{"compound": "hexagonal LaAgAs", "space_group": "P6_3/mmc", "method": "optPBE-vdW", "wavenumber of the lowest-lying optical phonon at the Brillouin zone centre (negative if imaginary) [cm⁻¹]": 38.02}
{"compound": "hexagonal SrAg2Al3", "space_group": "P6/mmm", "method": "hybrid DFT (HSE06)", "wavenumber of the lowest-lying optical phonon at the Brillouin zone centre (negative if imaginary) [cm⁻¹]": 96.32}
{"compound": "tetragonal CsNaHgSe2", "space_group": "I-4m2", "system": "on the lattice of CsNaHgTe2", "method": "DFT (r2SCAN)", "wavenumber of the lowest-lying optical phonon at the Brillouin zone centre (negative if imaginary) [cm⁻¹]": 11.13}
{"compound": "rhombohedral LaIrCuZn", "space_group": "R3m", "system": "on the lattice of SrIrCuZn", "method": "hybrid DFT (HSE06)", "wavenumber of the lowest-lying optical phonon at the Brillouin zone centre (negative if imaginary) [cm⁻¹]": 62.02}
{"compound": "orthorhombic AlIn2N3", "space_group": "Imm2", "method": "PET-OMAD-S (machine-learned potential)", "bulk modulus B [GPa]": 152}
{"compound": "Mg4TeSe3", "space_group": "Pm-3m", "method": "HISS", "computed direct gap E_g,dir [eV]": 2.438}
{"compound": "monoclinic CsKC8N6", "space_group": "Cm", "method": "DFT (PBEsol)", "remark": "doubtful: two programs disagree under PBEsol", "hole effective mass m_h* harmonically averaged over directions [m₀]": 6.879}
{"compound": "monoclinic PbMgCd2Zn2Se6", "space_group": "Cm", "method": "DFT (PBEsol)", "m_e* [m₀]": 0.30}
{"compound": "hexagonal LaScZn4", "space_group": "P6/mmm", "method": "SevenNet-0 (machine-learned potential)", "bulk modulus B [GPa]": 61}
{"compound": "cubic W3Cr", "space_group": "Fm-3m", "method": "revTPSS", "ΔE_f [eV atom⁻¹]": 0.06}
{"compound": "monoclinic Hf7ZrAl4", "space_group": "Cm", "method": "PET-OMat-S (machine-learned potential)", "ΔE_f [eV atom⁻¹]": -0.18}
{"compound": "TiMoReS6", "space_group": "Cm", "system": "at 1.5 GPa", "method": "rVV10", "wavenumber of the lowest-lying optical phonon at the Brillouin zone centre (negative if imaginary) [cm⁻¹]": 110.6}
{"compound": "InGaN2", "space_group": "I-42d", "system": "-0.5% biaxial strain in the (001) plane", "method": "CHGNet 0.3.0 (machine-learned potential)", "ΔE vs. the undeformed cell [meV per atom]": 0.326, "avg. in-plane stress (+ = tension) [GPa]": -0.665}
{"compound": "ZnTiN2", "space_group": "I-42d", "system": "+1.12% shear strain between [001] and [100]", "method": "DD-PBE0", "computed direct gap E_g,dir [eV]": 3.551}
{"compound": "cubic NbIrPb", "space_group": "F-43m", "method": "WC", "volume [Å³/atom]": 20.4}
{"compound": "Föppl-structure LiO", "system": "-1.5% uniaxial strain along [11-20]", "method": "DD-RSH-CAM", "computed bandgap [eV]": 6.95, "measured": "unstrained LiO (P63/mmc): optical gap = 3.0 eV (powder, 295 K, UV/Vis diffuse reflectance)"}